Q: What does DFT-PBE give for W$_2$Co$_2$CuAl$_3$ (Pmmm, no. 47) (+1.5% isotropic strain within the (100) plane)?
A: The atomic volume is 13.6 A^3/atom.

Q: What does rigid-ion Morse (force field) give for Sr$_2$TiSnO$_6$ (I4/m, no. 87) (under uniaxial strain of -0.8% in the [001] direction) (remark: doubtful)?
A: The atomic volume is 12.7 A^3/atom.

Q: What does DFT-PBEsol give for LuPb2AsO6 (P4/mmm) (at 5 GPa)?
A: The atomic volume is 12.9 A^3/atom.

Q: What does optB86b-vdW give for YScN$_2$ (P4/mmm, no. 123) (under uniaxial strain of -0.8% in the [110] direction)?
A: The atomic volume is 13.0 A^3/atom.

Q: What does DFT-PBE give for CoPtCu6 (P-6m2) (-0.75% biaxial strain in the (0001) plane)?
A: The atomic volume is 12.3 A^3/atom.

Task: estimate the DFT (LDA) result for MgZnO$_2$ (P3m1, no. 156) (-1% isotropic strain within the (0001) plane).
Answer: atomic volume 11.4 A^3/atom

Task: estimate the DFT (r2SCAN) result for Nb2Ti3N5 (I4/mmm) (+2% uniaxial strain along [100]).
Answer: atomic volume 10.1 A^3/atom

Q: What does SevenNet-0 (machine-learned potential) give for MnFePtPd (Cmmm, no. 65) (+2% isotropic strain within the (001) plane) (remark: doubtful: it relaxed to a cell whose proportions differ from the given one's by over 8%)?
A: The atomic volume is 13.2 A^3/atom.

Q: What does rev-vdW-DF2 give for Au$_6$GaAlH$_{12}$ (R$\bar{3}$m, no. 166) (3 GPa)?
A: The atomic volume is 12.0 A^3/atom.

Q: What does DFT (r2SCAN) give for β-CuCNS (P6$_3$mc, no. 186)?
A: The atomic volume is 16.9 A^3/atom.
In the lab, CuCNS (Pbca) shows a volume of 16.53 Å³/atom (diffraction).

Task: estimate the MACE-MPA-0 (machine-learned potential) result for CuPt-ordered GaAlAs$_2$.
Answer: atomic volume 23.5 A^3/atom

Task: estimate the rSCAN result for B2 AlRu (Pm$\bar{3}$m, no. 221).
Answer: atomic volume 13.2 A^3/atom
In experiments on it, the volume is 13.39 Å³/atom (diffraction).